Computed values

Formula & Space group & Case & measured & Method & Remark & Result \\
\hline
Co$_{8}$Pt & I4/mmm & neutral cobalt monovacancy (VCo) (next to 11 Co and 1 Pt), 27-atom cell, Pt-rich growth conditions & - & SevenNet-l3i5 (machine-learned potential) & - & formation energy E$_{f}$ 1.5 eV \\
RhPtGa4 & P4/mmm & Al substituting for Ga, 1 in 16 & - & GGA-PBEsol & - & density of states within about 0.4 eV of the Fermi energy 0.443 states/eV per atom \\
ZrSnPtSeS$_{5}$ & Cm & - & - & GGA-PBEsol & - & calculated band gap 1.0 eV \\
ordered Mg$_{2.5}$Zn$_{0.5}$Ag & Pbam & gallium dopant on a zinc site (GaZn), 1 in every 4 substituted & - & HSE12s & - & density of states within about 0.4 eV of the Fermi energy 0.253 states/eV per atom \\
zinc-blende AlAs & F-43m & (110) surface, 16.1 Å film & bulk AlAs (F-43m): smallest direct gap 3.02 eV (300 K) & HSE06@PBE & - & calculated minimum direct band gap 2.244 eV \\
LiNbTe2 & P63/mmc & Ti substituting for Nb, 1 in 8 & - & r²SCAN & - & calculated widest gap in the density of states around E$_{F}$ 0.495 eV; calculated highest occupied to lowest unoccupied eigenvalue gap 0.000 eV \\
ordered Cs$_{0.5}$Li$_{0.5}$I & P4/nmm & - & - & MACE-MPA-0 (machine-learned potential) & without LO-TO splitting & ω$_{max}$(Γ) 300 cm^-1 \\
Na$_{5}$Co$_{2}$S$_{4}$Br & I4mm & - & a = 9.146, c = 6.256 Å (single crystal, 293 K, single-crystal X-ray diffraction) & GGA-PBEsol & - & a-axis length 8.971 Å; cell parameter along the c axis 6.089 Å \\
Zr$_{2}$CoGa & P2$_{1}$/m & (010) slab, thickness t = 5.6 Å & - & GGA-PBEsol & - & work function 4.0 eV \\
MgLa2Pd2 & P4/mbm & - & - & HSE & - & density of states within about 0.4 eV of the Fermi energy 0.572 states/eV per atom \\
IrCo & P$\bar{6}$m2 & (11$\bar{2}$0) slab, thickness t = 4.0 Å & - & r²SCAN & - & density of states within about 0.2 eV of the Fermi energy 0.998 states/eV per atom; spin polarization around the Fermi energy -41.56 % \\
Sc5RhIn4 & P4/mmm & - & - & PET-OMat-S (machine-learned potential) & - & ΔH$_{f}$ -0.6 eV per atom \\